Computed values

Crystal	Symmetry	Case	Functional	Remark	Volume [Å³ per atom]	observed
AgGa	R-3m	-	MACE-MPA-0 (machine-learned potential)	-	17.7	AgGa (Pm-3m): volume = 15.94 Å³/atom (diffraction)
TaZrPt2Te8	P2/m	-	AM05	doubtful: it relaxed to a cell whose proportions differ from the given one's by over 8%	27.7	-
zinc-blende cadmium telluride	F-43m	-0.8% uniaxial strain along [001]	r²SCAN	-	35.2	unstrained CdTe (F-43m): volume = 34.01 Å³/atom (diffraction)
VNi2AlO6	R3	-	GGA-PBE	-	9.5	-
RuCoIrPdSi8	Pmm2	-	GGA-PBEsol	-	14.5	-
CdGa4As4S	R3m	-	GGA-PBEsol	-	23.1	-
CdPbAsCl	P3m1	-	vdW-DF-cx	-	26.8	-
Cd2Ge2P3Cl3	C2/m	-	PBE+D3(BJ)	-	20.9	-
Mn3CuAu2Sn2	Amm2	+2% uniaxial strain along [100]	PET-OMat-S (machine-learned potential)	-	17.1	-
Co2NiSi6	P-3m1	-	SevenNet-0 (machine-learned potential)	-	13.0	-
cubic strontium stannate	-	-	GGA-PBEsol	-	13.4	SrSnO3 (Pnma): volume = 13.07 Å³/atom (diffraction)
trigonal selenium	P3221	-	PBE+D3(BJ)	-	24.4	volume = 27.10 Å³/atom (diffraction)
ordered In0.25Al0.75P	P3m1	+3% biaxial strain in the (11-20) plane	GFN1-xTB (tight binding)	-	23.6	-
YSbSe4	Cmc21	at 1.5 GPa	PET-OMat-S (machine-learned potential)	-	27.2	-
Ga3BIn	Pm-3m	-	GGA-PBEsol	-	17.7	-
cuprous oxide	Pn-3m	-1.5% uniaxial strain along [111]	rigid-ion Morse (force field)	-	12.9	unstrained Cu2O (Pn-3m): volume = 12.97 Å³/atom (diffraction)
θ-TaN	P-6m2	-	CHGNet 0.3.0 (machine-learned potential)	-	10.9	volume = 10.78 Å³/atom (diffraction)
AgCu2Sn	R-3m	at 1.5 GPa	r²SCAN	-	15.6	-
VAg3	Pm-3m	-	GGA-PBE	-	17.7	-
V3Zn	Pmm2	-	GGA-PBEsol	-	13.2	-
MgCdZnO3	Cm	-1.5% biaxial strain in the (001) plane	SevenNet-l3i5 (machine-learned potential)	-	13.6	-
PbSnPAs	R3m	-	PET-MAD-S 1.6+D3(BJ) (machine-learned potential)	-	32.8	-
MgCdGe2O4	Pm	-	GGA-PBE	-	18.1	-
Ca2TiCrO6	P4/mmm	at 4 GPa	GGA-PBE	-	11.0	-